DFT results

Task: estimate the r2SCAN result for InBi (P63/mmc).
Answer: volume 29.6 Å³ per atom
In the lab, InBi (P4/nmm) shows a volume of 29.88 Å³/atom (diffraction).

Q: What does r2SCAN give for RaIn$_4$Te$_7$ (Pc) (temperature: 300)?
A: The lattice thermal conductivity in its best direction at 300 K by the Boltzmann equation in r2SCAN is 0.28 W/(m K), the mean lattice thermal conductivity with one isotope of each element at 300 K by the Boltzmann equation in r2SCAN is 0.23 W/(m K), the share of the heat-carrying phonons' scattering that is by four-phonon collisions at 300 K by the Boltzmann equation in r2SCAN is 19.2 %, the free path beyond which half of the heat is carried at 300 K by the Boltzmann equation in r2SCAN is 7.0 nm, the lattice thermal conductivity along a at 300 K by the Boltzmann equation in r2SCAN is 0.27 W/(m K) and the lattice thermal conductivity along b at 300 K by the Boltzmann equation in r2SCAN is 0.20 W/(m K).

Q: What does HSE06 give for ordered Sr$_{0.5}$Ca$_{0.5}$B$_6$O$_4$N$_4$ (C2)?
A: The calculated least direct gap is 6.08 eV, the density is 2.64 g/cm³ and the energy above competing phases is 26 meV/atom.

Task: estimate the r2SCAN result for RhGa$_8$ (I4/mcm).
Answer: bulk modulus 84 GPa